{"formula": "HfSSe", "case": "isolated sheet, uniaxial strain of +1.6% parallel to the shortest primitive vector", "xc": "LDA", "in-plane lateral strain [%]": -0.300}
{"formula": "Fe6Co", "sg": "C2/m", "case": "-0.8% biaxial strain in the (001) plane", "xc": "EAM (force field)", "energy difference ΔE with respect to the unstrained lattice [meV/atom]": 1.774, "avg. in-plane stress (+ = tension) [GPa]": -3.091}
{"formula": "AlZn₂Zr", "sg": "P4/mmm", "xc": "PBEsol", "DOS within ~0.2 eV of EF [states/eV per atom]": 0.327, "mean Fermi velocity ⟨vF⟩ [10⁵ m/s]": 6.084, "Voigt–Reuss–Hill shear modulus [GPa]": 75.05, "VRH-averaged elastic modulus E [GPa]": 184.0, "C11 [GPa]": 195.2, "C12 [GPa]": 72.44}
{"formula": "ZrCoNaF₇", "sg": "Cmcm", "xc": "PBE+U", "lattice parameter along the a axis [Å]": 6.627, "unit-cell parameter b [Å]": 10.49, "c-axis lattice parameter [Å]": 8.133}
{"formula": "PtNi", "sg": "P2", "measured": "PtNi (P4/mmm): formation enthalpy = -19 kJ/mol (298 K, calorimetry)", "xc": "LAK", "remark": "doubtful: it includes the strain energy of another functional's geometry", "formation energy per atom [eV/atom]": -0.18}
{"formula": "MoTaGeSi₃", "sg": "Amm2", "case": "ε_biax = -1.5% in the (001) plane", "xc": "PET-OMAD-S (machine-learned potential)", "energy difference ΔE with respect to the unstrained lattice [meV/atom]": 7.524, "avg. in-plane stress (+ = tension) [GPa]": -5.772}
{"formula": "Ni₂LaMgS₆", "sg": "Fm-3m", "xc": "r2SCAN", "DOS within ~0.2 eV of EF [states/eV per atom]": 0.562}
{"formula": "CoFeSr₂O₆", "sg": "P4/mmm", "xc": "PBE+U", "DOS within ~0.2 eV of EF [states/eV per atom]": 0.413, "spin polarisation of the electronic states near the Fermi level [%]": -46.19, "maximum local spin moment [Bohr magnetons]": 3.584}
{"formula": "ReWS₂Se₂", "case": "isolated sheet", "xc": "PBE", "remark": "doubtful", "IP [eV]": 4.12}
{"formula": "Mo₂WTaSi₈", "sg": "Pmmm", "case": "ε_biax = -0.75% in the (100) plane", "xc": "PET-OMat-S (machine-learned potential)", "energy difference ΔE with respect to the unstrained lattice [meV/atom]": 2.095, "avg. in-plane stress (+ = tension) [GPa]": -3.225}
{"formula": "Al₂Ga₂ScN₅", "sg": "R3m", "case": "P = 5 GPa", "xc": "PBEsol", "atomic volume [A^3/atom]": 11.3}
{"formula": "Sc₅GaN₆", "sg": "P-6m2", "case": "ε = +3% along [0001], all other strain components zero", "xc": "r2SCAN", "calculated minimum vertical band gap [eV]": 1.611}
{"formula": "ZrTiNbN3", "sg": "P3m1", "xc": "MACE-MPA-0 (machine-learned potential)", "Voigt–Reuss–Hill shear modulus [GPa]": 114.9, "VRH-averaged elastic modulus E [GPa]": 301.8, "C11 [GPa]": 411.6, "C12 [GPa]": 180.2, "C13 [GPa]": 215.8, "C33 [GPa]": 371.7}
{"formula": "InScN₂", "sg": "R-3m", "xc": "PBE", "remark": "without LO-TO splitting", "ω_max(Γ) [1/cm]": 563}
{"formula": "GaIn₂N₂As", "sg": "P3m1", "case": "ε_[0001] = +2%, uniaxial", "xc": "PBE", "calculated electronic band gap [eV]": 0.00}
{"formula": "MgReSbBi", "sg": "I4/mmm", "case": "P = 2 GPa", "xc": "PET-OMAD-S (machine-learned potential)", "atomic volume [A^3/atom]": 21.3}
{"formula": "V₂Nb₃N₅", "sg": "R-3m", "case": "P = 6 GPa", "xc": "PBE", "DOS within ~0.2 eV of EF [states/eV per atom]": 0.591}
{"formula": "SnGe₅Te₃Se₃", "case": "isolated sheet", "xc": "PBE+SOC", "calculated minimum vertical band gap [eV]": 0.687}
{"formula": "RuScP", "sg": "P-62m", "case": "ε_biax = -1% in the (0001) plane", "xc": "PBE", "atomic volume [A^3/atom]": 14.9}
{"formula": "TaZrSe₂Te₂", "sg": "P2/m", "xc": "PBEsol", "remark": "without LO-TO splitting", "ω_max(Γ) [1/cm]": 242}
{"formula": "paraelectric NbLiO₃", "case": "-4.5% (0001) biaxial strain, out-of-plane dimension fixed", "xc": "SevenNet-0 (machine-learned potential)", "energy difference ΔE with respect to the unstrained lattice [meV/atom]": 49.53, "avg. in-plane stress (+ = tension) [GPa]": -17.97}
{"formula": "Ta₆BSi₂", "sg": "P-62m", "xc": "PBE", "atomic volume [A^3/atom]": 15.6}
{"formula": "Al₄YScN₆", "sg": "Cm", "xc": "rev-vdW-DF2", "formation energy per atom [eV/atom]": -1.67}
{"formula": "H₄SnN₂F₂", "sg": "C2/m", "case": "sheared by +2.25% between the [001] and [010] axes", "xc": "r2SCAN+D3(BJ)", "energy difference ΔE with respect to the unstrained lattice [meV/atom]": 0.107, "shear stress τ [GPa]": 0.180}